According to LDA, Ga2NP (space group R3m) (-2.4% uniaxial strain along [0001]) has a volume of 15.2 Å³ per atom.
According to PBEsol, ordered Sn0.2Si0.8C (space group I-4m2, No. 119) has a shear modulus (Hill average) of 154.8 GPa, a Young's modulus (Hill average) of 369.7 GPa, an elastic constant C11 of 447.0 GPa, an elastic constant C12 of 29.43 GPa and an elastic constant C13 of 129.9 GPa.
According to PBEsol, c-Zr3N4 (space group I-43d) has a volume of 10.8 Å³ per atom. Experimentally, it has a volume of 10.94 Å³/atom (diffraction).
According to LDA+U, Bi2FeAlO6 (space group R3, No. 146) (remark: not the ground state) has a largest spin moment on one atom of 4.142 μB.
According to SevenNet-l3i5+D3(BJ) (machine-learned potential), Li2CdGeSe4 (space group I-42m, No. 121) has a volume of 23.9 Å³ per atom.
At the PBE level, Ga7Te10 (space group R32, No. 155) (-1% biaxial strain in the (0001) plane) shows a calculated band gap of 0.88 eV.
At the PBE level, tungsten triselenide (space group P4/nmm, No. 129) (remark: doubtful) shows a lattice constant c of 6.771 Å.
At the r2SCAN level, HgPbSe2 (space group P4/mmm) shows a density of states within about 0.2 eV of the Fermi level of 0.227 states/eV per atom and a mean Fermi velocity of 7.219 10⁵ m/s.
According to r2SCAN, CoFe (space group Pm-3m, No. 221) (at 6 GPa) has a magnetic moment of 2.41 μB per atom. Measurements on CoFe (Pm-3m) at ambient pressure find a saturation moment per atom of 2.4 μB (nearly complete atomic order).
According to PET-OMAD-S (machine-learned potential), ordered YIn0.5Ga0.5O3 (space group P-6m2, No. 187) (+3% biaxial strain in the (0001) plane) has a volume of 13.5 Å³ per atom.
At the SevenNet-l3i5+D3(BJ) (machine-learned potential) level, Ti2N2O (space group Cmc21, No. 36) shows a formation energy of -1.81 eV per atom.
According to PBEsol, TiSnSe4 (space group Imma, No. 74) (-2.25% biaxial strain in the (001) plane) has a calculated band gap of 0.00 eV.
According to PBEsol, SrBaHfSnO6 (space group P4/mmm, No. 123) has an electron effective mass of 0.36 electron masses.
According to AM05, Ni3Sn4 (space group C2/m, No. 12) (+0.5% biaxial strain in the (001) plane) has a density of states within about 0.2 eV of the Fermi level of 0.415 states/eV per atom.
According to GLLB-SC, InGaAlP3 (space group Cm, No. 8) (+1% uniaxial strain along [010], other dimensions held) has a calculated smallest direct gap of 2.846 eV.
At the HSE06 level, TlAlH4 (space group I4/mcm, No. 140) (+4.5% biaxial strain in the (001) plane) shows a calculated smallest direct gap of 1.002 eV.
According to PBE, Ho2Mn3Si (space group Cmcm, No. 63) has a formation energy of -0.21 eV per atom.
According to PBE+D3(BJ), MoSeTe (space group P3m1) has a calculated band gap of 0.40 eV.
According to PET-MAD-S 1.6 (machine-learned potential), CdInS2Cl (space group P2/m) has a volume of 24.0 Å³ per atom.
According to PBE, LaYTaNbO8 (space group P2, No. 3) (-0.75% biaxial strain in the (001) plane) has a volume of 13.2 Å³ per atom.
According to HSE06, Ge2VSbTe5 (space group P3m1, No. 156) (-2.25% biaxial strain in the (0001) plane) (remark: doubtful: the run may have ended in a false, metastable or unconverged electronic or spin state) has a largest spin moment on one atom of 2.466 μB.
According to SevenNet-l3i5 (machine-learned potential), InAlMgO4 (space group R3m, No. 160) has a shear modulus (Hill average) of 61.44 GPa, a Young's modulus (Hill average) of 162.3 GPa, an elastic constant C11 of 228.9 GPa, an elastic constant C12 of 116.3 GPa, an elastic constant C13 of 105.0 GPa and an elastic constant C33 of 248.2 GPa.
According to PBEsol, PdNiSi2 (space group Pmc21, No. 26) has a longest distance from Si to its first shell of neighbours of 2.706 Å.
At the WC level, Ta4C3N (space group Fmm2, No. 42) (+3.38% shear strain between [100] and [010]) (remark: doubtful: it includes the strain energy of another functional's geometry) shows an energy relative to the unstrained cell of 5.186 meV/atom.
According to PBEsol, TiSi3O8 (space group C2) has a volume of 17.2 Å³ per atom.
At the rSCAN level, ZrMnCoAl (space group F-43m, No. 216) shows a magnetic moment of 1.25 μB per atom.
At the PBEsol level, YSc2Al3N6 (space group Cm, No. 8) (remark: doubtful) shows a hole mass (harmonic mean over directions) of 2.799 m_e.
At the MACE-MPA-0 (machine-learned potential) level, Mg2Cd6S3Se5 (space group Cm) (+2% biaxial strain in the (001) plane) shows a volume of 28.5 Å³ per atom.
At the PET-MAD-S 1.6 (machine-learned potential) level, Na2SrPbS4 (space group I-42m, No. 121) shows a lowest optical phonon at the zone centre (negative if imaginary) of 58.47 cm⁻¹.
According to PBE, cubic LaAlO3 (space group Pm-3m) (-4.5% uniaxial strain along [111]) has an energy relative to the unstrained cell of 27.88 meV/atom and a uniaxial stress, positive in tension of -18.48 GPa.
According to PBEsol, MnHg2Ga2 (space group Fmmm, No. 69) (-2.4% biaxial strain in the (001) plane) (remark: not the ground state) has a density of states within about 0.2 eV of the Fermi level of 0.527 states/eV per atom, a spin polarisation near the Fermi level of -92.41 %, a largest spin moment on one atom of 1.212 μB, an energy relative to the unstrained cell of 14.25 meV/atom and a mean in-plane stress, positive in tension of -4.960 GPa.
According to r2SCAN, GeSi2C2Sn (space group Cm) (+1% uniaxial strain along [010]) has a lattice constant a of 11.43 Å, a lattice constant b of 3.516 Å, a lattice constant c of 5.017 Å, a density of 4.915 g/cm³, a mean distance to the nearest neighbour of 2.023 Å and a shortest distance from Ge to its first shell of neighbours of 2.304 Å.